Computed values

| compound | symmetry | system | theory | remark | result | observed |
|---|---|---|---|---|---|---|
| hafnium lead carbide MAX phase | - | keeping the Hf2InC lattice | PBE | - | average distance from each atom to its closest neighbor 2.495 Å; Pb-site bond length averaged over the 12 nearest neighbours 3.240 Å | - |
| AlB2N3 | P3m1, No. 156 | - | PET-OMat-S (machine-learned potential) | - | formation energy -0.97 eV atom⁻¹ | - |
| MgSiAs2O8 | Amm2, No. 38 | +2% uniaxial strain parallel to [010] | r2SCAN | - | strain energy 3.614 meV atom⁻¹; uniaxial stress (tension positive) 5.395 GPa | - |
| HfZrS4 | Pmmn, No. 59 | - | LDA | - | lowest optical-branch frequency at the BZ center (negative for an imaginary mode) -67.89 1/cm | - |
| Sn2SiGeSe8 | - | 2D form, ε_biax = +1.2% in plane | HSE06 | - | conduction band minimum below the vacuum level 5.63 eV | - |
| CoCu2KF7 | C2/c, No. 15 | - | r2SCAN | - | net magnetic moment μ 0.00 μB/atom | - |
| Sc2InBiO6 | Cm | - | HSE06 | - | calculated bandgap 3.47 eV | - |
| HfTi2Ta3N6 | Pmm2 | - | AM05 | - | calculated bandgap 0.00 eV | - |
| cubic strontium titanate | - | - | PBE | without LO-TO splitting | maximum zone-center phonon frequency (no LO-TO splitting) 511 1/cm | highest zone-centre phonon = 546 cm⁻¹ (cubic perovskite, earlier experimental reports) |
| TaLuLa2O7 | Cmmm, No. 65 | - | r2SCAN | - | electron effective mass 0.59 m₀ | - |
| iron (Fe) | Im-3m, No. 229 | ε_biax = -0.8% in the (001) plane | EAM (force field) | - | volume 11.6 A^3/atom | unstrained Fe (Im-3m): volume = 11.78 Å³/atom (298 K, diffraction) |
| MoW2N3 | P-6m2, No. 187 | - | PBEsol | - | volume 10.0 A^3/atom | - |
| Cs4ZrGeCl12 | R-3m | - | PET-OMat-S (machine-learned potential) | - | compression modulus 9 GPa | - |
| SnK2GeCl6 | Pm, No. 6 | ε_biax = +0.75% in the (100) plane | r2SCAN | - | lattice parameter a 5.700 Å; unit-cell parameter b 7.028 Å; lattice constant c 7.902 Å; D_calc 2.637 g/cm^3; average distance from each atom to its closest neighbor 2.587 Å; minimum distance from Cl to its nearest neighbors 2.327 Å | - |
| Ni4ZrSrP4 | C2/m, No. 12 | ε_biax = -1.5% in the (100) plane | PBEsol | - | lattice parameter a 10.17 Å; unit-cell parameter b 3.753 Å; lattice constant c 7.562 Å; D_calc 6.652 g/cm^3; average distance from each atom to its closest neighbor 2.335 Å; minimum distance from Sr to its nearest neighbors 2.932 Å | - |
| NbBiBa2O6 | P4/mmm, No. 123 | under an applied pressure of 5 GPa | r2SCAN | - | ΔV/V -3.522 % | - |